DFT results

Task: estimate the r2SCAN+rVV10 result for In2Sn2Te5 in P-3m1 (P-3m1 configuration, 0% heteroatomic pairs).
Answer: volume 31 Å3/atom

Task: estimate the HSE06+D3 result for CH7N7O4 in Pc (at p = 4.5 GPa).
Answer: volume 8 Å3/atom
Experiment gives CH7N7O4 (Pc) at ambient pressure a volume of 9.59 Å³/atom (293 K, diffraction).

Q: What does DFT-PBEsol give for ZnAl5Y4 in Amm2?
A: The volume is 22 Å3/atom.

Q: What does DFT (LDA) give for BaYCu2Ge2 in P-3m1?
A: The volume is 21 Å3/atom.

Task: estimate the PBEsol+D3(BJ) result for SiBiTe3 in R-3.
Answer: volume 30 Å3/atom

Q: What does DFT (LDA) give for PtCoGeSi in Pmc21?
A: The volume is 13 Å3/atom.

Task: estimate the PET-OMat-S (machine-learned potential) result for PtIrRuMo3 in Amm2 (-2.4% [001] uniaxial strain).
Answer: volume 15 Å3/atom

Task: estimate the DFT-HSE06 result for C4H7BrINS2 in Cc.
Answer: volume 17 Å3/atom
In the lab, C4H7BrINS2 (Cc) shows a volume of 14.56 Å³/atom (293 K, diffraction).

Task: estimate the rev-vdW-DF2 result for NbSn2S5Se in P3m1.
Answer: volume 22 Å3/atom

Task: estimate the MACE-MPA-0 (machine-learned potential) result for Pb3Sn2CdTe6 in C2/m (at 1 GPa).
Answer: volume 33 Å3/atom

Task: estimate the DFT-r2SCAN result for Ga4GeSb2Se in I-42m.
Answer: volume 26 Å3/atom

Q: What does r2SCAN+D3(BJ) give for Zr4N4AtI3 in Amm2?
A: The volume is 25 Å3/atom.

Q: What does PET-OMAD-S (machine-learned potential) give for BiLu5Te4 in Immm (remark: doubtful: it relaxed to a cell whose proportions differ from the given one's by over 8%)?
A: The volume is 28 Å3/atom.

Q: What does SevenNet-0 (machine-learned potential) give for Al2CoFe in P4/mmm?
A: The volume is 12 Å3/atom.

Task: estimate the DFT-r2SCAN result for Cs2TeCl4Br2 in I4/mmm.
Answer: volume 35 Å3/atom

Q: What does DFT-r2SCAN give for PtS in P42/m ((100) in-plane biaxial strain of -2%)?
A: The volume is 17 Å3/atom.
As measured, unstrained PtS (P42/mmc) has a volume of 18.36 Å³/atom (diffraction).